Computed values

crystal & space group & case & theory & remark & result & lab value \\
\hline
tungsten semicarbide (W$_{2}$C) & Pnnm & - & revTPSS & - & calculated band gap 0.0 eV & W2C (hexagonal): band gap = 0 eV (a metal, no gap) \\
LaScAl$_{2}$O$_{6}$ & P4/mmm & - & MACE-MPA-0+D3(BJ) (machine-learned potential) & - & single-crystal elastic constant C44 104.5 GPa & - \\
ruthenium metal (Ru) & - & - & WC & - & cell volume per atom 13 A^3/atom & volume = 13.55 Å³/atom (diffraction) \\
lithium niobate-type magnesium metatitanate & - & - & r2SCAN & doubtful & electron effective mass 1.92 m₀ & - \\
HfSSe & - & two-dimensional crystal & PBE & - & electron affinity χ 4.9 eV & - \\
In$_{4}$N$_{3}$Cl$_{3}$ & Cm & under biaxial strain of -0.5% in the (001) plane & PET-MAD-S 1.6+D3(BJ) (machine-learned potential) & - & cell volume per atom 20 A^3/atom & - \\
tetragonal BTO & - & under biaxial strain of +1.5% in the (100) plane & PBEsol & - & cell volume per atom 13 A^3/atom & unstrained BaTiO3 (P4mm): volume = 12.81 Å³/atom (298 K, diffraction) \\
Sr$_{3}$HfTi$_{2}$O$_{9}$ & P4/mmm & under biaxial strain of -0.8% in the (110) plane & r2SCAN & - & cell volume per atom 13 A^3/atom & - \\
Ba$_{2}$ZrTiO$_{6}$ & Fm$\bar{3}$m & - & HSE06 & - & calculated E$_{g}$ (direct) 3.905 eV & - \\
LiLaBi2 & P4/nmm & +0.75% uniaxial strain along [110] & r2SCAN & - & uniaxial normal stress (compression negative) 0.680 GPa & - \\
TaWMo$_{2}$N$_{4}$ & Pmm2 & - & PET-MAD-S 1.6 (machine-learned potential) & - & lowest q = 0 optical phonon frequency ν$_{opt}$ (minus sign if imaginary) 78.24 cm⁻¹ & - \\
ordered In$_{0.5}$Ga$_{0.5}$P & P3m1 & +3% axial strain along [11$\bar{2}$0] at fixed cross-section & PBEsol & - & ⟨d$_{NN}$⟩ 2.435 Å; smallest first-neighbour distance of phosphorus 2.372 Å; largest P–ligand distance in the first coordination shell 2.563 Å & - \\
Sr$_{6}$N$_{2}$BiP & Fm$\bar{3}$m & - & PBE & - & m$_{h}$* (harmonic average over directions) 0.176 m₀; Hill shear modulus 38.31 GPa; E$_{VRH}$ 90.03 GPa; single-crystal elastic constant C11 103.0 GPa; single-crystal elastic constant C12 17.71 GPa & - \\
ordered Sn$_{0.125}$Si$_{0.875}$ & P$\bar{4}$3m & under biaxial strain of -0.5% in the (001) plane & MS2 & - & calculated E$_{g}$ (direct) 0.576 eV & - \\
SrHfSb6 & Cm & - & PET-MAD-S 1.6 (machine-learned potential) & - & cell volume per atom 29 A^3/atom & - \\
LiCdF3 & Pm-3m & - & r2SCAN & - & bulk modulus 108 GPa & - \\
yttrium monoiodide (YI) & P$\bar{3}$m1 & - & r2SCAN & - & D(E) averaged from about 0.2 eV below to about 0.2 eV above E$_{F}$ 1.450 states/eV per atom; mean carrier speed at the Fermi energy 1.979 10⁵ m/s & - \\
HfTi3Si4 & P21/m & +3% biaxial strain in the (001) plane, other dimensions held & r2SCAN+rVV10 & - & D(E) averaged from about 0.4 eV below to about 0.4 eV above E$_{F}$ 0.403 states/eV per atom & - \\
GeBi$_{2}$Se$_{2}$Te$_{2}$ & - & two-dimensional crystal & r2SCAN & - & average in-plane Young's modulus of the sheet 75.73 N/m & - \\
ordered Ga$_{0.5}$Al$_{0.5}$N & P3m1 & - & SevenNet-0+D3(BJ) (machine-learned potential) & - & cell volume per atom 11 A^3/atom & - \\
AlB2-type TaB2 & P6/mmm & -0.75% biaxial strain in the (0001) plane & PBE & - & D(E) averaged from about 0.2 eV below to about 0.2 eV above E$_{F}$ 0.338 states/eV per atom; mean carrier speed at the Fermi energy 8.695 10⁵ m/s; energy relative to the unstrained structure 2.075 meV atom⁻¹; average in-plane stress (tensile positive) -4.392 GPa & - \\
Ta$_{2}$MoCo$_{9}$ & R$\bar{3}$m & uniaxially strained by +0.8% along [0001] & EAM (force field) & - & energy relative to the unstrained structure 0.603 meV atom⁻¹; uniaxial normal stress (compression negative) 2.001 GPa & - \\
BaSr$_{2}$Ti$_{3}$O$_{9}$ & Cmmm & - & PBE & - & formation energy -3.1 eV/atom & - \\
ordered Al$_{0.75}$In$_{0.25}$N & P$\bar{4}$3m & external pressure of 4.5 GPa & PET-MAD-S 1.6 (machine-learned potential) & - & lowest q = 0 optical phonon frequency ν$_{opt}$ (minus sign if imaginary) 207.1 cm⁻¹ & - \\
TaVN$_{2}$ & Imm2 & uniaxially strained by -1.5% along [010] & PBEsol & doubtful & D(E) averaged from about 0.2 eV below to about 0.2 eV above E$_{F}$ 0.106 states/eV per atom & - \\
kesterite Ag2ZnGeS4 & I-4 & - & RPBE & - & calculated E$_{g}$ (direct) 1.033 eV & Ag2ZnGeS4 (tetragonal, I-42m): band gap = 2.5 eV \\
ordered Mg$_{0.75}$Zn$_{0.25}$S & P3m1 & - & r2SCAN & - & cell volume per atom 22 A^3/atom & - \\
boron nitride (BN) & - & two-dimensional crystal, in-plane ε$_{xx}$ = ε$_{yy}$ = -1.5% & MACE-MPA-0 (machine-learned potential) & - & energy relative to the unstrained structure 10.43 meV atom⁻¹; mean in-plane stress (σ$_{xx}$ + σ$_{yy}$)/2 (negative in compression) -4.232 N/m & - \\
PbGe$_{3}$Se$_{4}$ & Pm & under biaxial strain of +3% in the (001) plane & B3LYP & - & calculated band gap 2.0 eV & - \\
L12 TiPd$_{3}$ & Pm$\bar{3}$m & - & PBE & doubtful & D(E) averaged from about 0.2 eV below to about 0.2 eV above E$_{F}$ 0.322 states/eV per atom & - \\
ordered Sc$_{0.8}$In$_{0.2}$N & R$\bar{3}$m & - & PBEsol & - & cell volume per atom 11 A^3/atom & - \\
ordered In$_{0.625}$Al$_{0.375}$N & P3m1 & - & r2SCAN & - & cell volume per atom 14 A^3/atom & - \\